First-principles data

SrIBr (strontium bromide iodide) (P4/nmm), at 0.5 GPa by HSE06+D3(BJ) -> calculated minimum vertical band gap 4.210 eV; vs measured: SrIBr (Pnma) at ambient pressure: optical gap 5.7 eV (78 K)